Simulation summary

optPBE-vdW run on Sn6CuCo (space group No. 148) finished: volume = 24.3 Å³/atom
r2SCAN meta-GGA run on Ti2CaBaO6 (space group No. 25), +1.2% biaxial strain in the (100) plane finished: volume = 12.5 Å³/atom
PET-MAD-S 1.6 (machine-learned potential) run on Al6CuZnLa6Si4 (space group No. 189) finished: volume = 22.4 Å³/atom
r2SCAN meta-GGA run on Sr2Pt6Si (space group C2/m), -1.5% uniaxial strain along [100] finished: volume = 18.5 Å³/atom
DFT (PBEsol) run on Al2CuIr2MnZr2 (space group No. 115), P-4m2 order with 67% unlike pairs finished: volume = 15.0 Å³/atom
r2SCAN+rVV10 run on VMoTe4 (space group No. 164), -1% biaxial strain in the (0001) plane finished: volume = 25.7 Å³/atom
DFT (PBEsol) run on FeSi-type RuGe finished: volume = 14.1 Å³/atom
PET-OMat-S (machine-learned potential) run on Ni2AuIn (space group P42/mmc) finished: volume = 14.8 Å³/atom
r2SCAN meta-GGA run on Pt6Ta7 (space group No. 166) finished: volume = 16.7 Å³/atom
HSE06 hybrid DFT run on CuRbF6 (space group No. 148) (remark: doubtful: two programs disagree under PBEsol) finished: volume = 16.1 Å³/atom
CHGNet 0.3.0 (machine-learned potential) run on MnPd4Pt (space group C2/m), +1% biaxial strain in the (001) plane finished: volume = 15.4 Å³/atom
DFT-LDA run on Ru2As3P (space group No. 6) finished: volume = 16.0 Å³/atom
PET-OMAD-S (machine-learned potential) run on HgCd2C3N6 (space group No. 12) finished: volume = 13.3 Å³/atom
DFT-LDA run on AlB3N3P (space group No. 187) finished: volume = 13.1 Å³/atom
r2SCAN+D3(BJ) run on Pt3V2S4Se6 (space group No. 156) finished: volume = 20.0 Å³/atom
HSE06+D3 run on TeSO4 (space group No. 15), at 4 GPa finished: volume = 15.8 Å³/atom
r2SCAN+rVV10 run on PbMoO2 (space group No. 156) finished: volume = 14.3 Å³/atom
r2SCAN meta-GGA run on ScCu3O6 (space group Cmmm), -0.5% uniaxial strain along [010] finished: volume = 10.2 Å³/atom
HSE06 hybrid DFT run on PdNiSrGeSi (space group No. 28) finished: volume = 17.8 Å³/atom
DFT (PBEsol) run on GaMn3 (space group No. 194) finished: volume = 11.4 Å³/atom
r2SCAN meta-GGA run on AgNiB2Cl8 (space group No. 164) finished: volume = 22.0 Å³/atom
DFT-LDA run on HgPb2O2Cl2 (space group No. 12), +2.4% biaxial strain in the (010) plane finished: volume = 21.0 Å³/atom
OFR2 run on CoSi2 (cobalt disilicide) (space group No. 58) finished: volume = 13.1 Å³/atom; vs experimental value: CoSi2 (Fm-3m): volume 12.87 Å³/atom (diffraction)
EAM (force field) run on AlMo4W2Ti (space group No. 160), +2% uniaxial strain along [0001] finished: volume = 16.4 Å³/atom
DFT (PBEsol) run on Ti2MgN (space group No. 12) finished: volume = 14.4 Å³/atom
DFT (PBEsol) run on Pd2ZrSc3 (space group No. 123) finished: volume = 19.1 Å³/atom
HSE06 hybrid DFT run on antifluorite Mg2Ge (space group Fm-3m) finished: volume = 21.6 Å³/atom
DFT (PBEsol) run on Co2FeMnSi2 (space group No. 26) finished: volume = 11.2 Å³/atom
PET-OMAD-S (machine-learned potential) run on Li4B4TeSSe6 (space group No. 1) finished: volume = 17.5 Å³/atom
DFT (PBEsol) run on Li6Pd (space group No. 166) finished: volume = 16.1 Å³/atom
DFT (PBEsol) run on Co2YSi2 (space group No. 139), at 5 GPa finished: volume = 13.9 Å³/atom
r2SCAN meta-GGA run on TaZrScO6 (space group No. 102) finished: volume = 12.2 Å³/atom